{"formula": "cubanite (CuFe2S3)", "xc": "revTPSS", "cell volume per atom [Å^3/atom]": 17.8, "experimental value": "volume = 18.58 Å³/atom (diffraction)"}
{"formula": "Na2Ga2GeS6", "sg": "Fdd2, #43", "xc": "r²SCAN0", "lattice parameter along the a axis [Å]": 12.539, "length of lattice vector b [Å]": 22.583, "lattice parameter c [Å]": 7.321, "experimental value": "a = 12.405, b = 22.73, c = 7.274 Å (293 K, diffraction, on the paper's own axes)"}
{"formula": "kagome Fe3Sn2", "sg": "R-3m", "xc": "PBE", "lattice parameter along the a axis [Å]": 5.327, "lattice parameter c [Å]": 19.819, "experimental value": "a = 5.344, c = 19.845 Å (rhombohedral)"}
{"formula": "C14 HfAl2", "sg": "P6_3/mmc, #194", "xc": "r²SCAN+D4", "cell volume per atom [Å^3/atom]": 17.0}